1. cesium tin iodide (CsSnI3) (Pnma, #62), cell and ions relaxed in r2SCAN+rVV10: mTASK (remark: it relaxed far from the starting structure) calculated least direct gap 1.25 eV
2. CdI2-type cobalt(II) iodide, at the r2SCAN+U+rVV10 geometry: PBEsol-1/2 calculated least direct gap 0.35 eV
3. defect chalcopyrite In2HgTe4, cell and ions relaxed in r2SCAN+rVV10: B3LYP calculated least direct gap 1.55 eV; vs experimental value: band gap 0.86 eV (defect chalcopyrite, 298 K, structure assignment uncertain)
4. Li2ZrF6 (P-31m): HSE06+D3 calculated least direct gap 9.26 eV
5. hexagonal sodium antimonide, cell and ions relaxed in r2SCAN+rVV10: G0W0 from r²SCAN calculated least direct gap 1.49 eV; vs experimental value: band gap 1.1 eV (hexagonal, Na3As type, n-type)
6. Sc3CrO6 (R-3): AM05 calculated least direct gap 1.66 eV
7. potassium red bronze (Mo3KO9): hybrid DFT (HSE06) calculated least direct gap 1.15 eV
8. Tb2Ba3P4S16 (Pbcn, #60), geometry optimized with r2SCAN: CAM-B3LYP (remark: 4f levels left out) calculated least direct gap 6.32 eV
9. beta-gallium oxide: vdW-DF-cx calculated least direct gap 2.24 eV; vs experimental value: smallest direct gap 4.9 eV (β, ARPES)
10. yttrium manganite (YMnO3) (P63cm, #185): B3LYP calculated least direct gap 2.88 eV; vs experimental value: optical gap 1.35 eV (powder, absorption edge)
11. In2Li2GeS6 (Cc, #9): hybrid DFT (HSE06) calculated least direct gap 3.17 eV; vs experimental value: band gap 3.45 eV (powder)
12. lithium lutetium fluoride (LiLuF4) (I41/a, #88): hybrid DFT (HSE06) calculated least direct gap 10.02 eV; vs experimental value: band gap 11.0 eV (scheelite)
13. antifluorite K2Se (Fm-3m), on the r2SCAN+rVV10 structure: LC-ωPBE calculated least direct gap 7.83 eV
14. RbBa2P5O15 (Pc), on the r2SCAN structure: LC-ωPBE calculated least direct gap 12.86 eV
15. rock-salt MnO (Fm-3m): PBE0 calculated least direct gap 4.34 eV
16. tin selenohypodiphosphate (Sn2P2Se6) (P21/c, #14): r²SCAN0 calculated least direct gap 2.95 eV; vs experimental value: band gap 1.73 eV (single crystal)
17. Mn2BiO5 (Pbam, #55): r²SCAN+D3 calculated least direct gap 1.61 eV; vs experimental value: band gap 1.2 eV (approximate value)
18. h-lutetium manganite (P63cm, #185): B3LYP calculated least direct gap 2.92 eV; vs experimental value: LuMnO3 (P63cm): smallest direct gap 1.5 eV (film, direct Tauc plot)
19. Pb4V2O21Se6 (Fdd2, #43): optB86b-vdW calculated least direct gap 2.27 eV
20. cubic CaZrO3 (Pm-3m): rVV10 calculated least direct gap 3.65 eV
21. cristobalite-like boron phosphate, geometry optimized with r2SCAN: hybrid DFT (HSE06) calculated least direct gap 9.75 eV
22. lanthanum ferrite perovskite (Pnma, #62): BEEF-vdW calculated least direct gap 0.93 eV
23. orthorhombic palladium diselenide, geometry optimized with r2SCAN: G0W0 from HSE06 calculated least direct gap 1.70 eV
24. sodium lutetium sulfide (NaLuS2) (R-3m, #166): hybrid DFT (HSE06) calculated least direct gap 4.36 eV
25. CsHoZnTe3 (Cmcm): vdW-DF2 (remark: 4f levels left out) calculated least direct gap 1.28 eV; vs experimental value: band gap 2.12 eV (approximate value)
26. CsGeB3O7 (Pna21, #33), geometry optimized with r2SCAN: DD-RSH-CAM with spin-orbit coupling calculated least direct gap 9.65 eV; vs experimental value: band gap 5.76 eV
27. chromium tribromide (CrBr3) (R-3, #148): revPBE+D3 (remark: D3 may have made this false) calculated least direct gap 1.50 eV; vs experimental value: optical gap 1.68 eV (4.2 K, optical absorption)
28. antifluorite potassium telluride, cell and ions relaxed in r2SCAN+rVV10: B3LYP calculated least direct gap 3.43 eV
29. KBOC (K3B6O10Cl) (R3m, #160): revPBE+D3 calculated least direct gap 5.67 eV
30. roquesite (copper indium sulfide), geometry optimized with r2SCAN: r²SCANh calculated least direct gap 1.02 eV; vs experimental value: band gap 1.5 eV (optical absorption and thermoreflectance)
31. scheelite-type lead tungstate (I41/a, #88), geometry optimized with r2SCAN: LAK calculated least direct gap 3.99 eV; vs experimental value: band gap 4.7 eV (thermoluminescence and photocurrent)
32. marcasite-type ruthenium diantimonide, geometry optimized with r2SCAN: r²SCANh calculated least direct gap 1.00 eV; vs experimental value: smallest direct gap 0.79 eV (orthorhombic marcasite-type, single crystal, along c, infrared reflectivity)